Simulation summary

Calculations on K2PbF2I4 (space group I4/mmm) with r2SCANh yield a calculated bandgap of 1.22 eV.
With HSE12s, we obtain for Au2ZnIn3 (space group Pn-3m) (cell parameters taken from Au2Al3Zn) (remark: doubtful) a D(E) averaged from about 0.4 eV below to about 0.4 eV above E_F of 0.298 states/eV per atom.
With WC, we obtain for MnCo5P (space group P4/mmm) a net magnetic moment μ of 0.29 μ_B/atom.
With LDA, we obtain for gallium (space group R-3m) a D(E) averaged from about 0.4 eV below to about 0.4 eV above E_F of 0.279 states/eV per atom.
With r²SCAN, we obtain for Sr2PtCu (space group P63/mmc) a D(E) averaged from about 0.2 eV below to about 0.2 eV above E_F of 0.666 states/eV per atom.
Calculations on Si2GeO6 (space group C222) with r²SCAN yield an electron band mass of 0.54 m₀.
With r²SCAN, we obtain for Fe2CrCSn (space group P4/mmm) (ε_biax = +2% in the (001) plane, all other strains zero) a calculated bandgap of 0.00 eV.
With HSE, we obtain for 2H-tungsten ditelluride (space group P63/mmc) (-0.75% uniaxial deformation along [11-20]) a R(589 nm) of 41.20 %, an optical constant n at 589 nm of 4.383, an optical constant k at λ = 589 nm of 0.916, an optical constant n at 193 nm of 1.619 and an optical constant k at λ = 193 nm of 2.509.
With GGA-PBEsol, we obtain for KRuAlH6 (space group P312) an elastic stiffness coefficient c33 of 61.57 GPa, an elastic stiffness coefficient c44 of 9.36 GPa, a Poisson's ratio from the Hill-averaged bulk and shear moduli of 0.303, a polycrystalline P-wave velocity of 5.162 km/s, a shear sound speed (polycrystalline) of 2.742 km/s and a Debye temperature Θ_D from the average sound velocity of 407.4 K.
With PET-MAD-S 1.6 (machine-learned potential), we obtain for PtAuAg2 (space group R-3m) a bulk elastic modulus of 134 GPa.
Calculations on zirconium triselenide (space group Cmcm) (under 1 GPa) with rev-vdW-DF2 yield an average volume per atom of 23.2 Å3/atom. Experimentally, ZrSe3 (P21/m) at ambient pressure has a volume of 23.74 Å³/atom (diffraction).
With r²SCAN, we obtain for Mo6MnFeAl4C4 (space group Cm) (+2.4% [010] uniaxial strain, lateral dimensions fixed) a net magnetic moment μ of 0.18 μ_B/atom.
With HSE06+D3(BJ), we obtain for C28H22O2S4 (space group P21/c) (at 1 GPa) (remark: doubtful: the cell isn't fully relaxed) a lowest optical phonon frequency at Γ (imaginary shown as negative) of 18.80 cm^-1.
With LDA (VWN), we obtain for D8m pentavanadium trisilicide a D(E) averaged from about 0.4 eV below to about 0.4 eV above E_F of 0.772 states/eV per atom.
With r²SCAN, we obtain for Cu2HfP2 (space group P-3m1) (ε_biax = -1.5% in the (0001) plane, all other strains zero) a D(E) averaged from about 0.2 eV below to about 0.2 eV above E_F of 0.112 states/eV per atom, an energy difference ΔE with respect to the unstrained lattice of 7.636 meV per atom and a half-trace of the in-plane stress tensor (compression negative) of -5.510 GPa.
With PET-OMat-S (machine-learned potential), we obtain for WRh3 (space group P63/mmc) an average volume per atom of 14.3 Å3/atom. In experiments on it, the volume is 14.00 Å³/atom (diffraction).
With r²SCAN, we obtain for Sn3Ge3Pb2 (space group R3m) an average volume per atom of 32.0 Å3/atom.
Calculations on PtTaBr6 (space group C2/m) with r2SCAN+rVV10 yield a ΔE_f of -0.86 eV atom⁻¹.
With r2SCAN-L, we obtain for NiPd5Si3 (space group I-4m2) (-1.5% uniaxial deformation along [100]) a calculated bandgap of 0.00 eV.
With rev-vdW-DF2, we obtain for niobium oxytribromide (space group Aem2) an electron band mass of 2.35 m₀.
Calculations on TaTiCo3Cu (space group R3m) with EAM (force field) yield an average volume per atom of 13.1 Å3/atom.
Calculations on AgAlSe2O8 (space group C2/m) (under 2 GPa) with sX-LDA yield a calculated smallest valence-to-conduction band gap at the same k-point of 4.687 eV.
Calculations on C18H10F3NO6S4 (space group P-1) (under 2 GPa) with rVV10 yield an average volume per atom of 10.3 Å3/atom. As measured, C18H10F3NO6S4 (P-1) at ambient pressure has a volume of 11.74 Å³/atom (300 K, diffraction).
With HSE, we obtain for Cu4AlGa2BS8 (space group C2) (-1% (001) biaxial strain) a lattice constant a of 7.370 Å, a unit-cell parameter b of 10.03 Å, a lattice parameter c of 7.531 Å, a theoretical density of 4.105 g/cm3, an average nearest-neighbor distance ⟨d_NN⟩ of 2.162 Å and a distance from boron to the closest atom in its first coordination shell of 1.954 Å.